{"formula": "Rb2KTlBr4", "sg": "P2/m", "case": "on the lattice of Rb2KTlI4", "xc": "N12", "remark": "without LO-TO splitting", "ω_max(Γ) [cm⁻¹]": 82}
{"formula": "Ti2Ge5C7", "sg": "R3m", "case": "+1.2% biaxial strain in the (0001) plane", "xc": "GGA-PBEsol", "remark": "without LO-TO splitting", "ω_max(Γ) [cm⁻¹]": 754}
{"formula": "ordered In0.25Ga0.5Al0.25Sb", "sg": "I-42m", "xc": "r2SCAN meta-GGA", "remark": "without LO-TO splitting", "ω_max(Γ) [cm⁻¹]": 320}
{"formula": "AlNb2Mo3", "sg": "Cmmm", "xc": "GGA-PBEsol", "remark": "without LO-TO splitting", "ω_max(Γ) [cm⁻¹]": 341}
{"formula": "orthorhombic antimony(III) selenide", "case": "+2% uniaxial strain along [001]", "measured": "Sb2Se3 (Pnma): highest zone-centre phonon 213 cm⁻¹ (at 300 K, by Raman spectroscopy, on a single crystal)", "xc": "rVV10", "remark": "without LO-TO splitting", "ω_max(Γ) [cm⁻¹]": 207}
{"formula": "W5Ag", "sg": "Cmmm", "case": "-2% biaxial strain in the (001) plane", "xc": "r2SCAN meta-GGA", "remark": "without LO-TO splitting", "ω_max(Γ) [cm⁻¹]": 207}
{"formula": "vulcanite copper(II) telluride", "sg": "Pmmn", "case": "+3% biaxial strain in the (001) plane", "xc": "r2SCAN+D3(BJ)", "remark": "without LO-TO splitting", "ω_max(Γ) [cm⁻¹]": 189}
{"formula": "AcBr2I", "sg": "Cmcm", "xc": "r2SCAN meta-GGA", "remark": "without LO-TO splitting", "ω_max(Γ) [cm⁻¹]": 145}
{"formula": "TaZnAl2", "sg": "P4/mmm", "xc": "PET-OMAD-S (machine-learned potential)", "remark": "without LO-TO splitting", "ω_max(Γ) [cm⁻¹]": 333}
{"formula": "Fr2WOCl5", "sg": "I4mm", "case": "at 2 GPa", "xc": "r2SCAN meta-GGA", "remark": "without LO-TO splitting", "ω_max(Γ) [cm⁻¹]": 966}
{"formula": "Cu3InC", "sg": "Pm-3m", "xc": "HSE06 hybrid DFT", "remark": "without LO-TO splitting", "ω_max(Γ) [cm⁻¹]": 547}
{"formula": "HfWPt4", "sg": "Pmmm", "xc": "GGA-PBEsol", "remark": "without LO-TO splitting", "ω_max(Γ) [cm⁻¹]": 182}
{"formula": "ordered Sn0.25Ge0.125Si0.625", "sg": "R3m", "xc": "GGA-PBEsol", "remark": "without LO-TO splitting", "ω_max(Γ) [cm⁻¹]": 459}
{"formula": "NiAs-type CrSe", "sg": "P63/mmc", "xc": "r2SCAN meta-GGA", "remark": "not the ground state; without LO-TO splitting", "ω_max(Γ) [cm⁻¹]": 246}
{"formula": "tantalum dioxide", "sg": "P4_2/mnm", "case": "on the lattice of VO2", "xc": "GGA-PBEsol", "remark": "without LO-TO splitting", "ω_max(Γ) [cm⁻¹]": 975}
{"formula": "stannite CCdTS", "sg": "I-42m", "case": "+3.6% uniaxial strain along [100], other dimensions held", "xc": "PET-MAD-S 1.6 (machine-learned potential)", "remark": "without LO-TO splitting", "ω_max(Γ) [cm⁻¹]": 313}
{"formula": "LaGaSe2", "sg": "P2_1", "case": "+1% biaxial strain in the (001) plane", "xc": "GGA-PBEsol", "remark": "without LO-TO splitting", "ω_max(Γ) [cm⁻¹]": 218}
{"formula": "ZnSiN2", "sg": "I-42d", "xc": "PET-MAD-S 1.6 (machine-learned potential)", "remark": "without LO-TO splitting", "ω_max(Γ) [cm⁻¹]": 878}
{"formula": "ordered Mg0.4Cd0.6S0.8Se0.2", "sg": "R3m", "xc": "GGA-PBEsol", "remark": "without LO-TO splitting", "ω_max(Γ) [cm⁻¹]": 367}
{"formula": "lead(II) telluride", "sg": "P6_3/mmc", "measured": "PbTe (Fm-3m): highest zone-centre phonon 31.69 cm⁻¹ (300 K, zone-centre TO phonon)", "xc": "GGA-PBEsol", "remark": "without LO-TO splitting", "ω_max(Γ) [cm⁻¹]": 108}
{"formula": "Ti4ZrN4", "sg": "I4/m", "case": "-4.5% biaxial strain in the (001) plane", "xc": "r2SCAN meta-GGA", "remark": "without LO-TO splitting", "ω_max(Γ) [cm⁻¹]": 700}
{"formula": "Ta2Nb2CN", "sg": "P3m1", "case": "+2% biaxial strain in the (0001) plane, other dimensions held", "xc": "r2SCAN meta-GGA", "remark": "without LO-TO splitting", "ω_max(Γ) [cm⁻¹]": 602}
{"formula": "K2LiP", "sg": "R3m", "xc": "HSE06 hybrid DFT", "remark": "doubtful: it relaxed to a cell whose proportions differ from the given one's by over 8%; without LO-TO splitting", "ω_max(Γ) [cm⁻¹]": 306}
{"formula": "YAlO3", "sg": "P3m1", "xc": "GGA-PBEsol", "remark": "without LO-TO splitting", "ω_max(Γ) [cm⁻¹]": 734}
{"formula": "ZrSn2O6", "sg": "P-31m", "xc": "SevenNet-l3i5 (machine-learned potential)", "remark": "without LO-TO splitting", "ω_max(Γ) [cm⁻¹]": 684}
{"formula": "hexagonal tungsten mononitride", "sg": "P-6m2", "case": "+1% biaxial strain in the (10-10) plane", "xc": "GGA-PBEsol", "remark": "without LO-TO splitting", "ω_max(Γ) [cm⁻¹]": 465}
{"formula": "Pb4CdSTe4", "sg": "R-3m", "case": "+1% uniaxial strain along [1-100]", "xc": "MACE-MPA-0 (machine-learned potential)", "remark": "without LO-TO splitting", "ω_max(Γ) [cm⁻¹]": 209}
{"formula": "VAg", "sg": "P4/nmm", "case": "at 16 GPa", "xc": "HSE06 hybrid DFT", "remark": "without LO-TO splitting", "ω_max(Γ) [cm⁻¹]": 332}
{"formula": "reidite-type hafnium orthosilicate", "case": "+2.4% biaxial strain in the (110) plane", "measured": "unstrained HfSiO4 (I41/amd): highest zone-centre phonon 1022 cm⁻¹ (powder, Raman spectroscopy)", "xc": "GGA-PBEsol", "remark": "without LO-TO splitting", "ω_max(Γ) [cm⁻¹]": 864}
{"formula": "niobia", "sg": "Pmmn", "measured": "Nb2O5 (H, P2/m): highest zone-centre phonon 995 cm⁻¹ (298 K)", "xc": "HSE06+D3(BJ)", "remark": "without LO-TO splitting", "ω_max(Γ) [cm⁻¹]": 1014}
{"formula": "Li2GeI4", "sg": "C2/m", "xc": "GGA-PBEsol", "remark": "without LO-TO splitting", "ω_max(Γ) [cm⁻¹]": 271}
{"formula": "ScAs3S6", "sg": "R3m", "xc": "rVV10", "remark": "without LO-TO splitting", "ω_max(Γ) [cm⁻¹]": 348}